Simulation summary

compound; space group; case; functional; remark; result; expt.
triclinic Al₃SrLiN₄; P-1; -; DFT-r2SCAN; -; "density 3.72 g/cm³; energy above competing phases -16 meV/atom; cohesive energy 5.07 eV/atom"; density = 3.67 g/cm³ (Eu2+-activated phosphor)
orthorhombic NiNbGe; Pnma; neutral vacant niobium site; DFT-r2SCAN; -; change of the net moment by a vacancy 0.00 μB; -
orthorhombic AuMg₂; Pnma; -; DFT-r2SCAN; -; "density 7.16 g/cm³; energy above competing phases -9 meV/atom; cohesive energy 2.80 eV/atom; states at Fermi level 0.34 per eV per atom"; -
tetragonal BeCd₄Te₅; I-4; neutral vacant cadmium site; r²SCAN+rVV10; -; change of the net moment by a vacancy 0.99 μB; -
L11 CuNi(01-12) surface; -; -; RPBE; -; adsorption energy of whole O2 in RPBE -0.97 eV; -
cubic Co₇Fe₉; Pm-3m; copper at an interstitial site; DFT-r2SCAN; with the framework broken; binding energy of one added Cu atom -6.17 eV; -
Mg3CdTe4; P-43m; -; DFT-HSE06; -; theoretical band gap 2.76 eV; Mg3CdTe4 (alloy, F-43m): band gap = 2.8 eV (film)
IrBiSb; P21/c; -; DFT-r2SCAN; -; volume 23.7 Å³ per atom; -
Magnéli phase V₅O₉(10-1) surface; -; -; r²SCAN+rVV10; -; surface energy 1.35 J/m²; -
orthorhombic As₂Se₅; Fdd2; -; r²SCAN+rVV10; -; volume 30.6 Å³ per atom; -
hexagonal InZn₅Ba₅(0001) surface; P-6m2; -; DFT-r2SCAN; -; "adsorption energy of H by r2SCAN -0.32 eV; adsorption energy of NH2 by r2SCAN -0.93 eV; adsorption energy of H less that of NH2 by r2SCAN 0.60 eV"; -
dolomite-type SrSnB₂O₆; R-3; -; r²SCAN+rVV10; -; "density 4.56 g/cm³; energy above competing phases -12 meV/atom; cohesive energy 6.15 eV/atom"; -
Y2Ti2O5S2; I4/mmm; -; DFT-r2SCAN; -; energy of formation -3.20 eV per atom; -
Nd2NiSb4; P-4m2; -; r²SCAN+rVV10; -; energy of formation -0.91 eV per atom; -
chalcopyrite CuTlS₂; I-42d; -; r²SCAN+rVV10; -; bulk modulus 68 GPa; -
wurtz-stannite MgCu₂SiS₄; -; aluminum at an interstitial site; the study of a defect (r²SCAN, against HSE06's band edges); -; "defect's formation energy in mid-gap, under the growth that favours it 5.40 eV; interstitial's formation energy in mid-gap, from its element 3.26 eV"; -
RbCuO; I4/mmm; neutral O vacancy; DFT-r2SCAN; -; change of the net moment by a vacancy 0.00 μB; -
tetragonal HgMgSe₂; I-42d; -; DD-r²SCANH with spin-orbit coupling; -; theoretical band gap 1.94 eV; -
orthorhombic AlSr₃Sb₃; Cmce; -; HSE06 with spin-orbit coupling; -; theoretical band gap 0.83 eV; band gap = 0.7 eV
hexagonal SnNi₇(11-20) surface; P-6m2; -; DFT-r2SCAN; -; surface energy 1.77 J/m²; -
orthorhombic Ir₂Ni; Immm; carbon at an interstitial site; DFT-r2SCAN; -; "binding energy of one added C atom -2.01 eV; volume that one added C atom takes up 8.4 Å³; change of the cell's net moment with one C atom added 0.00 μB"; -
orthorhombic CuZr₂Ge₄(010) surface; Cmcm; -; DFT-r2SCAN; -; adsorption energy of whole H2O in r2SCAN -0.48 eV; -
monoclinic In₂ZnCu₂S₅; Cm; -; DFT-HSE06; -; theoretical least direct gap 1.17 eV; -
LiSc2Os; Fm-3m; -; r²SCAN+rVV10; -; net moment 0.00 μB per atom; -